crystal; space group; case; functional; remark; highest Γ-point phonon frequency [1/cm]; experiment
Ru2SnSi; P21; -; MACE-MPA-0 (machine-learned potential); without LO-TO splitting; 355; -
zinc-blende cadmium monosulfide; F-43m, #216; -; PET-OMat-S (machine-learned potential); without LO-TO splitting; 217; CdS (F-43m): highest zone-centre phonon = 246 cm⁻¹ (film, 4.1 nm, 100 K, in situ resonant Raman)
GeS2; Pa-3; -; DFT-PBE; without LO-TO splitting; 271; -
hexagonal close-packed elemental cadmium; -; -; DFT-r2SCAN; without LO-TO splitting; 95; -
tricalcium diphosphide (Ca₃P₂); P-3m1, #164; -; DFT-PBEsol; without LO-TO splitting; 275; -
Ca₂HfZrO₆; P4/mmm, #123; -; DFT-PBEsol; without LO-TO splitting; 832; -
PbZr₃O₄F₆; Fm-3m, #225; 8 GPa; DFT-r2SCAN; without LO-TO splitting; 691; -
rutile MnF2; P42/mnm; -; PW91; "not the ground state; without LO-TO splitting"; 467; highest zone-centre phonon = 476 cm⁻¹ (polarized Raman scattering at room temperature)
InScO₃; R32, #155; -; SevenNet-l3i5 (machine-learned potential); without LO-TO splitting; 588; -
LiRuP; P-62m, #189; -; DFT-PBEsol; without LO-TO splitting; 520; -
Ba₃Ge₂; P4₃2₁2, #96; -; PBE+D3(BJ); without LO-TO splitting; 178; -
GaAl₂N₃; P3m1, #156; +3% shear, axes [11-20] and [1-100]; DFT-PBEsol; without LO-TO splitting; 773; -
AgAl₃; P-6m2, #187; -; DFT (LDA); without LO-TO splitting; 319; -
HfZrNb₂S₈; C2/m, #12; -; PET-OMAD-S (machine-learned potential); without LO-TO splitting; 355; -
Hf₂ZrTiO₈; C222, #21; +0.5% (001) biaxial strain; PET-MAD-S 1.6+D3(BJ) (machine-learned potential); without LO-TO splitting; 821; -
Sn₃S₄Se₂; P3m1, #156; -; MACE-MPA-0+D3(BJ) (machine-learned potential); without LO-TO splitting; 337; -
CuAl; P-6m2, #187; uniaxial [0001] strain of -2.25%, laterally clamped; DFT-PBE; without LO-TO splitting; 325; -
MoSSe; -; sheet, -1.5% biaxial strain in its plane; GFN1-xTB (tight binding); without LO-TO splitting; 381; -
ilmenite-type magnesium titanium trioxide; -; -; DFT-PBEsol; without LO-TO splitting; 702; highest zone-centre phonon = 714 cm⁻¹ (powder, 293 K, Raman spectroscopy)
Fe₂CoPd; P4/mmm, #123; -4.5% (001) biaxial strain; DFT-PBE; without LO-TO splitting; 223; -
GaScO3; R3c; -; DFT-PBEsol; without LO-TO splitting; 643; -
InGa2AlO6; R3; -2.4% biaxial strain in the (0001) plane; DFT-PBEsol; without LO-TO splitting; 694; -
Pb₆PAs₃; R-3m, #166; -; PET-MAD-S 1.6 (machine-learned potential); without LO-TO splitting; 136; -
TaNbBi₂; Imm2, #44; -; DFT-PBE; without LO-TO splitting; 200; -